Calculated properties

Calculations on full-Heusler Co$_{2}$MnGe with DFT (r2SCAN) yield a calculated band gap of 0.00 eV. When it is measured, the band gap is 0 eV (L21 Heusler, metallic, no gap).
Calculations on LaEuN$_{2}$ (#166) with DFT (r2SCAN) yield a calculated band gap of 0.00 eV.
Calculations on PbAsO$_{3}$Br (#148) with HSE06+D3 yield a calculated band gap of 3.53 eV.
Calculations on BaTa$_{2}$O$_{6}$ (barium metatantalate) (#162) with DD-r²SCANH with spin-orbit coupling yield a calculated band gap of 7.19 eV. As measured, BaTa2O6 (orthorhombic) has a band gap of 4.1 eV.
With hybrid DFT (HSE06), we obtain for Hf$_{2}$GeS$_{6}$ (#164) a calculated band gap of 1.18 eV.
Calculations on Sr$_{8}$PN$_{3}$I$_{4}$ (#166) with DFT (r2SCAN) yield a calculated band gap of 2.03 eV.
With DFT (r2SCAN), we obtain for La2TbAl6 (P6/mmm) (remark: 4f levels left out) a calculated band gap of 0.00 eV.
With hybrid DFT (HSE06), we obtain for Mg2GeSe4 (I-4) a calculated band gap of 2.61 eV. Experimentally, Mg2GeSe4 (orthorhombic, Pnma) has a band gap of 2.02 eV (single crystal).